{"compound": "C₆H₂B₂Cl₂O₄", "space_group": "No. 2", "system": "pressurized to 4 GPa", "method": "r2SCAN+D3(BJ)-ATM", "theoretical band gap [eV]": 3.25}
{"compound": "Hf₄SeS₃Te₄", "space_group": "No. 8", "method": "r2SCAN+D3(BJ)", "ΔEf [eV per atom]": -1.38}
{"compound": "Ru2PtAl3", "space_group": "P4/mmm", "system": "at 20 GPa", "method": "DFT-r2SCAN", "volume change [%]": -7.440}
{"compound": "IrRh₅Al₈", "space_group": "No. 10", "method": "DFT-r2SCAN", "shortest Al–X distance (X in the first shell) [Å]": 2.490, "longest Al bond length in the first coordination shell [Å]": 3.110}
{"compound": "C₅FeO₅", "space_group": "No. 15", "system": "-1% biaxial strain parallel to (001)", "method": "r2SCAN+rVV10", "cell volume per atom [Å^3/atom]": 14.6, "observed": "unstrained C5FeO5 (C2/c): volume = 16.01 Å³/atom (diffraction)"}
{"compound": "Y₃SiN", "space_group": "No. 221", "method": "SevenNet-l3i5 (machine-learned potential)", "polycrystalline longitudinal elastic wave velocity vl [km s⁻¹]": 5.105, "isotropic aggregate VS [km s⁻¹]": 2.901, "Debye temperature from elastic constants [K]": 347.2}
{"compound": "Ni5PtCu10", "space_group": "Cmmm", "method": "DFT-r2SCAN", "density ρ [g/cm^3]": 10.23, "⟨dNN⟩ [Å]": 2.481, "unit-cell parameter a [Å]": 7.079, "b lattice parameter [Å]": 10.17, "unit-cell edge length c [Å]": 5.069, "mean Pt-site bond distance (CN = 12) [Å]": 2.565}
{"compound": "FrRbMnF5", "space_group": "Pmmm", "method": "DFT-PBEsol", "Debye temperature from elastic constants [K]": 192.3}
{"compound": "CdHgSSe", "space_group": "No. 46", "system": "+2% biaxial strain parallel to (001)", "method": "DFT-r2SCAN", "unit-cell parameter a [Å]": 8.710, "b lattice parameter [Å]": 8.700, "unit-cell edge length c [Å]": 11.71, "density ρ [g/cm^3]": 6.347, "⟨dNN⟩ [Å]": 2.597, "shortest Hg–X distance (X in the first shell) [Å]": 2.590}
{"compound": "Ti₁₀Zn₈InGa", "space_group": "No. 139", "method": "DFT-PBEsol", "density of states N(E) averaged over approximately EF ± 0.4 eV [states/eV per atom]": 0.964}
{"compound": "Ti₂Co₃NiSiGe₃", "space_group": "No. 1", "system": "uniaxial [100] strain of -2%", "method": "DFT-r2SCAN", "longest Ti bond length in the first coordination shell [Å]": 3.217, "mean transverse normal strain [%]": 0.490}
{"compound": "BaAg₂VTeS₂Se", "space_group": "No. 1", "method": "EV93", "density of states N(E) averaged over approximately EF ± 0.2 eV [states/eV per atom]": 0.435, "spin polarization P close to the Fermi level [%]": 100, "largest single-site spin moment (m_max) [μ_B]": 1.098}
{"compound": "CsLiOsO₄", "space_group": "No. 82", "method": "DFT (LDA)", "theoretical minimum direct energy gap [eV]": 0.987}
{"compound": "Nb2WMo5", "space_group": "Imm2", "method": "DFT-r2SCAN", "unit-cell parameter a [Å]": 3.185, "b lattice parameter [Å]": 4.500, "unit-cell edge length c [Å]": 18.07, "density ρ [g/cm^3]": 10.89, "⟨dNN⟩ [Å]": 2.733}
{"compound": "C₁₀H₁₂N₂", "space_group": "No. 9", "system": "pressurized to 1.5 GPa", "method": "GW (G₀W₀@r2SCAN)", "theoretical minimum direct energy gap [eV]": 4.973}
{"compound": "P", "space_group": "R-3m", "system": "+2.4% uniaxial strain along [0001]", "method": "vdW-DF2", "strain energy [meV atom⁻¹]": 0.746, "σ_uniaxial (tensile > 0) [GPa]": 0.343}
{"compound": "chalcopyrite magnesium silicon diphosphide", "system": "uniaxial [110] strain of -3%", "method": "DFT-HSE06", "mean transverse normal strain [%]": 1.072}
{"compound": "Ti₅Al₂C₃ MAX phase", "system": "-2% biaxial strain parallel to (112̄0)", "method": "DFT-r2SCAN", "density of states N(E) averaged over approximately EF ± 0.2 eV [states/eV per atom]": 0.307, "strain energy [meV atom⁻¹]": 12.46, "mean in-plane stress (negative in compression) [GPa]": -7.855}
{"compound": "ZrPo", "space_group": "No. 194", "system": "uniaxial [11̄00] strain of +0.5%", "method": "DFT-PBEsol", "frequency of the lowest Γ-point optical mode (negative values denote imaginary frequencies) [cm^-1]": 92.86}
{"compound": "MnNi₃Pd", "space_group": "No. 107", "method": "HSEsol", "theoretical band gap [eV]": 0.00}
{"compound": "SrOsF₆", "space_group": "No. 148", "system": "with the lattice vectors of BaOsF₆", "method": "WC", "largest single-site spin moment (m_max) [μ_B]": 1.449}
{"compound": "YGaAl₂N₄", "space_group": "No. 12", "method": "DFT-PBEsol", "me* [m_e]": 0.44}
{"compound": "ordered Ta₀.₅Nb₀.₅C", "space_group": "No. 187", "system": "pressurized to 5 GPa", "method": "PBEsol+DMFT", "largest persistent d-electron local moment in the paramagnet [μ_B]": 0.095, "largest instantaneous d-shell moment m_inst [μ_B]": 1.654, "mass enhancement factor": 1.028}
{"compound": "NbRu₂Al₆", "space_group": "No. 69", "method": "DFT-PBEsol", "magnetic moment [μB/atom]": 0.07}
{"compound": "ordered Hg₀.₅Zn₀.₅O", "space_group": "No. 141", "method": "DFT-PBEsol", "ΔEf [eV per atom]": -0.74}
{"compound": "KNaCdSnS₄", "space_group": "No. 5", "method": "MGGAC", "me* [m_e]": 0.41}
{"compound": "LaNiSb", "space_group": "No. 194", "method": "DFT-r2SCAN", "ΔEf [eV per atom]": -0.98}
{"compound": "Ti2Pt3S3Se7", "space_group": "P3m1", "system": "+1.8% shear strain between [11-20] and [1-100]", "method": "r2SCAN+D3(BJ)", "⟨dNN⟩ [Å]": 2.475, "shortest Se–X distance (X in the first shell) [Å]": 2.475, "longest Se bond length in the first coordination shell [Å]": 2.599}
{"compound": "HfSnSe₄", "space_group": "No. 44", "method": "r2SCAN+rVV10", "theoretical minimum direct energy gap [eV]": 1.082}
{"compound": "dibismuth triselenide (Bi₂Se₃)", "space_group": "No. 11", "method": "GFN1-xTB (tight binding)", "cell volume per atom [Å^3/atom]": 27.7, "observed": "Bi2Se3 (R-3m): volume = 28.38 Å³/atom (diffraction)"}
{"compound": "Cu2CoS3", "space_group": "Pmmn", "system": "+0.5% uniaxial strain along [001]", "method": "DFT-PBEsol", "cell volume per atom [Å^3/atom]": 17.5}
{"compound": "MgAgAs-type ErNiSb", "method": "N12", "cell volume per atom [Å^3/atom]": 20.6, "observed": "volume = 20.55 Å³/atom (diffraction)"}